[DFT (PBE)] AlGa2InO6 [R3, rhombohedral]: computed widest gap near the Fermi level = 2.423 eV, computed gap between filled and empty levels = 2.423 eV
[HSE06@PBE] BaF4Sr [R-3m, rhombohedral], substitutional calcium impurity at the strontium site (CaSr), 1/4 substitution: computed widest gap near the Fermi level = 8.449 eV, computed gap between filled and empty levels = 8.449 eV
[PBE0] Al2GaInN4 [Cm, monoclinic]: computed widest gap near the Fermi level = 3.510 eV, computed gap between filled and empty levels = 3.510 eV
[DFT-LDA] GaAl2N3 [P3m1]: computed widest gap near the Fermi level = 3.301 eV, computed gap between filled and empty levels = 3.301 eV [experiment: GaAl2N3 (alloy, P63mc): band gap 4.87 eV (film, optical transmittance and reflectance)]
[HSE06@PBE] matlockite-type SrFBr [P4/nmm]: computed widest gap near the Fermi level = 6.343 eV, computed gap between filled and empty levels = 6.343 eV
[DFT (PBEsol)] CdHg2Te3 [C2, monoclinic]: computed widest gap near the Fermi level = 0.383 eV, computed gap between filled and empty levels = 0.383 eV
[PBE0] NaCl-type tin(II) telluride, neutral tellurium vacancy (VTe), simulation box of 32 atoms: computed widest gap near the Fermi level = 1.404 eV, computed gap between filled and empty levels = 1.404 eV [experiment: undoped SnTe (rock-salt, Fm-3m): band gap 0.3 eV (0 K, direct)]
[DFT (PBEsol)] BaO6SrZr2 [Imm2, orthorhombic], substitutional chlorine impurity at the oxygen site (ClO) (site 2 of 3), 8.33% Cl-doped: computed widest gap near the Fermi level = 3.284 eV, computed gap between filled and empty levels = 0.000 eV
[DFT (r2SCAN)] sillimanite (Al2SiO5) [Pnma], N substituting for O (next to 1 Si), 1 in 20: computed widest gap near the Fermi level = 3.516 eV, computed gap between filled and empty levels = 2.128 eV [experiment: undoped Al2SiO5 (Pnma): band gap 9.1 eV (single crystal, XPS valence edge plus core-level electron energy loss onset)]
[hybrid DFT (HSE06)] YScGa4N6 [Cm]: computed widest gap near the Fermi level = 3.962 eV, computed gap between filled and empty levels = 3.962 eV
[DFT (PBE)] KSbS2 [C2/c]: computed widest gap near the Fermi level = 1.625 eV, computed gap between filled and empty levels = 1.625 eV [experiment: band gap 1.67 eV (polycrystal, 300 K, database entry flagged as not calculated)]
[r2SCAN+D3(BJ)] trigonal selenium, arsenic substitutional (AsSe), 1/27 substitution: computed widest gap near the Fermi level = 0.514 eV, computed gap between filled and empty levels = 0.000 eV [experiment: undoped Se (P3121): band gap 1.8 eV (298 K)]
[hybrid DFT (HSE06)] Li2MoSiTe6 [Cm, monoclinic], substitutional selenium impurity at the tellurium site (SeTe) (site 2 of 5), 1/18 substitution: computed widest gap near the Fermi level = 0.644 eV, computed gap between filled and empty levels = 0.644 eV
[PBEsol+U] iron orthoniobate [F222, orthorhombic]: computed widest gap near the Fermi level = 1.375 eV, computed gap between filled and empty levels = 1.375 eV [experiment: FeNbO4 (phase not stated): band gap 2.05 eV (indirect, photoelectrolysis quantum efficiency)]
[DFT (r2SCAN)] K2TaNbO6 [Amm2], neutral O interstitial, 30-atom cell: computed widest gap near the Fermi level = 2.426 eV, computed gap between filled and empty levels = 2.426 eV [experiment: undoped KTa0.5Nb0.5O3 (alloy): band gap 3.6 eV]
[r2SCAN+rVV10] 2H-MoTe2 [P63/mmc], V substituting for Mo, under +1% of biaxial strain in the (0001) plane, 1 in 8: computed widest gap near the Fermi level = 0.557 eV, computed gap between filled and empty levels = 0.000 eV [experiment: undoped MoTe2 (2H, P63/mmc): band gap 1.0 eV (bulk, indirect)]
[r2SCAN+D3(BJ)-ATM] MoS8W3 [Imm2, orthorhombic], neutral sulfur vacancy (VS) (site 2 of 4), simulation box of 24 atoms: computed widest gap near the Fermi level = 0.528 eV, computed gap between filled and empty levels = 0.528 eV [experiment: Mo0.25W0.75S2 (alloy, P63/mmc): optical gap 1.9 eV (1 layer, reflectance contrast at room temperature)]
[WC] Al2AsInP2 [P3m1, trigonal], substitutional silicon impurity at the phosphorus site (SiP) (next to 4 Al), 1/8 substitution: computed widest gap near the Fermi level = 0.759 eV, computed gap between filled and empty levels = 0.000 eV
[r2SCANh] hexagonal cadmium sulphide: computed widest gap near the Fermi level = 2.349 eV, computed gap between filled and empty levels = 2.349 eV [experiment: band gap 2.4 eV (bulk)]
[GFN1-xTB (tight binding)] MoSe4W [P-6m2, hexagonal], neutral selenium vacancy (VSe) (next to 3 Mo), (0001)-oriented, in-plane biaxial strain of -1.6%, supercell size 24 atoms: computed widest gap near the Fermi level = 0.447 eV, computed gap between filled and empty levels = 0.447 eV [experiment: Mo0.5W0.5Se2 (monolayer, P63/mmc): optical gap 1.57 eV (monolayer, 300 K, photoluminescence)]
[DFT (PBE)] CdS2Zn [R3m, rhombohedral], neutral cadmium vacancy (VCd), simulation box of 28 atoms: computed widest gap near the Fermi level = 1.518 eV, computed gap between filled and empty levels = 0.000 eV
[DFT (PBEsol)] Ruddlesden–Popper Ba3O7Zr2, neutral hydrogen at an interstitial site (H_i), simulation box of 24 atoms (remark: doubtful: the moment doesn't fit the electron count, so bands are partly filled on this k-mesh): computed widest gap near the Fermi level = 2.952 eV, computed gap between filled and empty levels = 0.000 eV
[PBE0@PBE] Ba2HfO6Zr [P4/mmm, tetragonal], substitutional nitrogen impurity at the oxygen site (NO) (next to 2 Hf), 1/18 substitution (remark: doubtful): computed widest gap near the Fermi level = 2.645 eV
[hybrid DFT (HSE06)] InGa3As2P2 [Pm]: computed widest gap near the Fermi level = 1.379 eV, computed gap between filled and empty levels = 1.379 eV
[mBJ] F2LuSe2Y [R-3m, rhombohedral], substitutional calcium impurity at the lutetium site (CaLu), 1/4 substitution: computed widest gap near the Fermi level = 3.029 eV, computed gap between filled and empty levels = 0.000 eV
[vdW-DF] CaLa2O6Sn [R-3, rhombohedral], substitutional bismuth impurity at the tin site (BiSn), 1/4 substitution: computed widest gap near the Fermi level = 1.970 eV, computed gap between filled and empty levels = 0.000 eV
[r2SCAN+D3(BJ)] RbThCuS3 [Cmcm]: computed widest gap near the Fermi level = 2.283 eV, computed gap between filled and empty levels = 2.283 eV
[GFN1-xTB (tight binding)] MoSSe [P-6m2, hexagonal], substitutional phosphorus impurity at the sulfur site (PS), 12.5% P-doped (remark: doubtful: it relaxed to a cell whose proportions differ from the given one's by over 8%): computed widest gap near the Fermi level = 0.650 eV, computed gap between filled and empty levels = 0.000 eV [experiment: MoSSe (P3m1): optical gap 1.68 eV (film, 1 layer, photoluminescence)]
[DFT (PBE)] BrCl4Li5 [I4/mmm, tetragonal], neutral bromine-on-chlorine antisite defect (BrCl) (site 1 of 2), simulation box of 50 atoms: computed widest gap near the Fermi level = 5.892 eV, computed gap between filled and empty levels = 5.892 eV
[HSEsol] antimony sulfide [Pnma, orthorhombic], substitutional phosphorus impurity at the sulfur site (PS) (2-fold site), 4.17% P-doped: computed widest gap near the Fermi level = 0.871 eV, computed gap between filled and empty levels = 0.478 eV, net spin moment of the cell = 1 μB, largest spin moment on one atom = 0.257 μB [experiment: undoped Sb2S3 (stibnite, Pnma): band gap 1.72 eV]
[hybrid DFT (HSE06)] ordered inverse spinel zinc orthotitanate, substitutional gold impurity at the zinc site (AuZn) (6-fold site), 1/8 substitution (remark: doubtful: the run may have ended in a false, metastable or unconverged electronic or spin state): computed widest gap near the Fermi level = 1.152 eV, computed gap between filled and empty levels = 0.000 eV, net spin moment of the cell = 0.000 μB, largest spin moment on one atom = 0.000 μB [experiment: undoped Zn2TiO4 (cubic inverse spinel, Fd-3m): optical gap 3.44 eV (direct Tauc plot, phase assigned within multiphase powder, diffuse reflectance Tauc plot)]
[r2SCAN+rVV10] Mo2STe3 [P3m1, trigonal]: computed widest gap near the Fermi level = 0.209 eV, computed gap between filled and empty levels = 0.209 eV